According to r2SCAN, Sr4SeS3 [C2/m] has a modulus of rigidity (G) of 34 GPa and an elastic modulus (E) of 82 GPa. When LiMnO2 (I41/amd) is measured, the formation enthalpy is -836.3 kJ/mol, or -2.167 eV per atom. At the r2SCAN level, tetragonal LiMnO2 [I41/amd] shows a formation energy of -2.19 eV per atom. At the r2SCAN level, the (11-1) surface of Ca2CrNbO6 [P2_1/c, monoclinic] shows a γ_surf of 1.43 J/m^2. According to r2SCAN+rVV10, Mg5O4(OH)2 [R-3m, rhombohedral] has a volumetric mass density of 3.25 g cm⁻³, an energy relative to competing phases of 12 meV atom⁻¹ and a cohesive energy per atom of 4.96 eV per atom. According to r2SCAN, Y3Ni6In2 [Im-3m] has a computed electronic band gap of 0.00 eV. At the r2SCAN level, the (111) surface of CoAl2 [Fd-3m, cubic] (non-spin-polarized) shows a work function of 3.73 eV. At the HSE06 level, YAuS2 [P63/mmc] shows a total magnetic moment per atom of 0.00 Bohr magnetons per atom. At the r2SCAN level, the (001) surface of Si2C6H18S [C2/c, monoclinic] shows an ionization energy of 5.93 eV. At the r2SCAN level, the (332) surface of Zr2Ir [I4/mcm, tetragonal] shows a work function of 3.84 eV. According to r2SCAN, Zr2Ti3Ge4 [Pnma, orthorhombic] has a volumetric mass density of 6.67 g cm⁻³, an energy relative to competing phases of -84 meV atom⁻¹, a cohesive energy per atom of 5.44 eV per atom and a density of states at the Fermi level of 0.51 per eV per atom. At the HSE06, with r2SCAN's spin-orbit correction level, Cs3NbCl8 [P6_3mc, hexagonal] shows a computed band gap E_g in the photovoltaic cell of 1.87 eV. According to derived from diffusion Monte Carlo on cohesion (with LDA's fixed nodes) and from the RPA on formation and cohesion (on r2SCAN's orbitals), beta-Ca2SiO4 [P21/c] has a RPA underestimate of E_coh of 0.28 eV per atom. According to r2SCAN, ditungsten trinitride (W2N3) [Cm, monoclinic] has a formation energy of -0.56 eV per atom. According to r2SCAN, the (105) surface of BaMn2Ge2 [I4/mmm, tetragonal] has a work function of 3.00 eV. According to diffusion Monte Carlo on cohesion (with LDA's fixed nodes), scheelite-type zirconium silicate has a DMC cohesive energy of 7.09 eV per atom. At the r2SCAN+U level, MgVF5 [C2/c, monoclinic] shows a maximum local magnetic moment of 1.51 μ_B, a saturation magnetization of 0.00 T and an energetic preference for ferromagnetism over the lowest-lying alternative ordering of -2 meV per magnetic atom.